We ran DFT-r2SCAN on W2CrN3 (P1) and found that its calculated energy band gap is 0.00 eV.
In experiments on InSe (P-6m2), the optical gap is 1.9 eV (film, 2 layers, 300 K, photoluminescence). When a 2D sheet of ε-indium(II) selenide (3 ML) is calculated with DFT (LDA), the calculated energy band gap is 0.65 eV.
Experimentally, bulk SiO2 (P42/mnm) has an optical gap of 8.75 eV (single crystal, 290 K, optical absorption threshold). We ran DFT (LDA) on a (110) slab of stishovite (silicon(IV) oxide) (No. 136) (11.8-Å-thick slab) and found that its calculated energy band gap is 3.83 eV.
When a 2D sheet of HfSn2S6 is calculated with HSE06@PBE, the calculated energy band gap is 2.00 eV.
We ran DFT-HSE06 on a (11-20)-oriented rhombohedral SnGe4STe4 surface (No. 160) (8.4-Å-thick slab) and found that its calculated energy band gap is 1.09 eV.
When a 2D sheet of monoclinic Sn4SSe2Te (No. 6) (2 ML) is calculated with HSE06@PBE, the calculated energy band gap is 0.66 eV.
When LiAlS2 (R3m) is calculated with DFT-HSE06, the calculated energy band gap is 2.65 eV.
When bulk MoB (β, Cmcm) is measured, the band gap is 0 eV (metallic, no gap). When a (001)-oriented CrB-type molybdenum monoboride surface (9.2-Å-thick slab) is calculated with DFT-PBEsol, the calculated energy band gap is 0.00 eV.